When CaSnO3 (space group Pm-3m, No. 221) (cell parameters taken from SrSnO3) is calculated with CHGNet 0.3.0 (machine-learned potential) (remark: without LO-TO splitting), the highest Γ-point phonon frequency is 610 cm^-1.
When Pb3Se2Te (space group P-3m1, No. 164) (-1.5% (0001) biaxial strain) is calculated with MACE-MPA-0 (machine-learned potential), the mean atomic volume is 31 Å³ per atom.
We ran DFT-LDA on B2 YZn (space group Pm-3m) and found that its electronic DOS in a window of about ±0.2 eV centered on the Fermi energy is 1.184 states/eV per atom and its ⟨vF⟩ is 2.737 10⁵ m/s.
When Cd4SiS6 (space group Cc, No. 9) ([010]–[001] shear strain: +3%) is calculated with PET-OMat-S (machine-learned potential), the strain energy Es is 1.292 meV atom⁻¹ and the τ is 0.558 GPa.
When Ag2O3 (space group Fdd2, No. 43) is calculated with PET-OMat-S+D3(BJ) (machine-learned potential), the mean atomic volume is 13 Å³ per atom. When it is measured, the volume is 12.36 Å³/atom (diffraction).
We ran MACE-MPA-0 (machine-learned potential) on ordered Ta0.5Nb0.5P (space group Cm, No. 8) and found that its lowest optical-branch frequency at the BZ center (negative for an imaginary mode) is 87.32 cm^-1.
We ran DFT (PBE) on FeNiN (space group P4/mmm, No. 123) (+1.5% (001) biaxial strain) and found that its electronic DOS in a window of about ±0.2 eV centered on the Fermi energy is 0.769 states/eV per atom, its ⟨vF⟩ is 2.572 10⁵ m/s, its electron spin polarization in an energy window around EF is -10.52 %, its largest atomic spin magnetic moment is 2.337 μB, its strain energy Es is 4.919 meV atom⁻¹ and its mean biaxial stress (tension positive) is 5.907 GPa.
We ran DFT (PBE) on Hf2Co21B6 (space group Fm-3m) and found that its magnetic moment is 0.7 μ_B/atom.
We ran DFT (PBEsol) on RbGeBrI2 (space group Cm, No. 8) and found that its calculated smallest direct gap is 0.739 eV.
When ordered Sn0.5Si0.25Ge0.25O2 (space group P1, No. 1) is calculated with PBE0, the calculated smallest direct gap is 5.039 eV.
We ran DFT (PBEsol) on Zr8Al2C3N3 (space group P-3m1, No. 164) and found that its electronic DOS in a window of about ±0.4 eV centered on the Fermi energy is 0.382 states/eV per atom.
When Sr4Ni9O17 (space group C2, No. 5) is calculated with PBE+U, the largest atomic spin magnetic moment is 2.020 μB.
We ran DFT (PBEsol) on ScLuO3 (space group P3m1) (+2.4% biaxial strain in the (0001) plane, other dimensions held) and found that its average nearest-neighbor distance is 2.165 Å, its shortest center-to-vertex distance in the O coordination polyhedron is 2.083 Å and its longest O bond length in the first coordination shell is 2.850 Å.
When pyrite-type PdS2 is calculated with LAK, the electronic DOS in a window of about ±0.4 eV centered on the Fermi energy is 0.566 states/eV per atom.
We ran MACE-MPA-0 (machine-learned potential) on Nb4FeSi (space group P4/mcc, No. 124) and found that its formation energy per atom is -0.3 eV per atom.
When MgFeO3 (space group R-3) (-1% biaxial strain in the (0001) plane) is calculated with DFT (PBE) (remark: doubtful: the average over energy may be far from the value at the Fermi level itself, and can even change the other way), the electronic DOS in a window of about ±0.2 eV centered on the Fermi energy is 0.589 states/eV per atom.
We ran DFT (PBEsol) on RuPtAgAl (space group P4/nmm, No. 129) and found that its mean atomic volume is 15 Å³ per atom.
We ran PET-OMat-S (machine-learned potential) on zircon-type LuVO4 and found that its lowest optical-branch frequency at the BZ center (negative for an imaginary mode) is 97.89 cm^-1.
We ran DFT (PBE) on cubic LaAlO3 (space group Pm-3m) (+1.6% uniaxial strain along [111], other dimensions held) and found that its strain energy Es is 3.286 meV atom⁻¹ and its tension-positive uniaxial stress is 5.921 GPa.
When KNbO3 (space group Amm2, No. 38) (uniaxially strained by +2% along [100]) is calculated with DFT (PBE), the a-axis lattice constant is 4.064 Å, the b is 5.749 Å, the lattice constant c is 5.776 Å, the D_calc is 4.430 g/cc, the average nearest-neighbor distance is 2.091 Å and the shortest center-to-vertex distance in the O coordination polyhedron is 1.878 Å. When KNbO3 (perovskite, Amm2) is measured, a = 4.007 Å (on the paper's own axes). When unstrained KNbO3 (distorted perovskite, Amm2) is measured, the density is 4.62 g/cm³.
When AuCu5Sn6 (space group P-3m1) is calculated with DFT (PBEsol), the mean atomic volume is 19 Å³ per atom.
We ran HSE06@PBE on a nanosheet of ordered In0.5Ga0.5O and found that its calculated bandgap is 1.4 eV.
When Al3PAs2 (space group P3m1, No. 156) is calculated with PBE+D3(BJ), the bulk elastic modulus is 78 GPa.
We ran MACE-MPA-0 (machine-learned potential) on zinc-blende InN and found that its Hill-averaged shear modulus GH is 46.88 GPa, its Young's modulus (Voigt–Reuss–Hill average) is 123.4 GPa, its stiffness matrix element C11 is 147.2 GPa, its stiffness matrix element C12 is 93.88 GPa and its stiffness matrix element C44 is 68.39 GPa.
We ran PBE+D3(BJ) on SbSCl (space group Pnma) and found that its D_calc is 4.248 g/cc, its average nearest-neighbor distance is 2.613 Å, its a-axis lattice constant is 7.839 Å, its b is 3.863 Å, its lattice constant c is 9.773 Å and its average Cl-site bond length (2 nearest neighbors) is 2.807 Å.
We ran DFT-LDA on ordered NiZr0.5Ti0.5O3 (space group R3, No. 146) and found that its calculated bandgap is 0.7 eV.
When AlZn (space group P-6m2, No. 187) is calculated with DFT (PBEsol) (remark: doubtful), the ⟨vF⟩ is 14.58 10⁵ m/s.
We ran DFT (PBE) on Ge-III (uniaxially strained by +0.75% along [110]) and found that its average transverse strain is -0.199 %.
We ran PBE+D3(BJ) on LiNbNCl (space group P-6m2, No. 187) and found that its formation energy per atom is -1.0 eV per atom.
When ThZn2 (space group P6/mmm, No. 191) (cell parameters taken from ThNi2) is calculated with DFT (PBEsol), the electronic DOS in a window of about ±0.2 eV centered on the Fermi energy is 0.955 states/eV per atom.
When ordered Hg0.5Zn0.5SnO3 (space group R3, No. 146) (-1.2% (0001) biaxial strain) is calculated with optB88-vdW, the CBM effective mass is 0.13 m0.
We ran DFT (PBE) on IrPtGeSi (space group Pm, No. 6) (under biaxial strain of +3.6% in the (001) plane, other dimensions fixed) and found that its electronic DOS in a window of about ±0.2 eV centered on the Fermi energy is 0.182 states/eV per atom, its strain energy Es is 47.79 meV atom⁻¹ and its mean biaxial stress (tension positive) is 12.45 GPa.